{"formula": "cubic SrZrO3", "case": "at 5 GPa", "measured": "SrZrO3 (Pnma) at ambient pressure: volume 13.79 Å³/atom (diffraction)", "xc": "DFT (PBE)", "V/N [Å³ per atom]": 14}
{"formula": "trigonal Te", "sg": "P3_121, trigonal", "case": "at 4.5 GPa", "measured": "Te (P3121) at ambient pressure: volume 33.94 Å³/atom (diffraction)", "xc": "PET-OMat-S+D3(BJ) (machine-learned potential)", "V/N [Å³ per atom]": 29}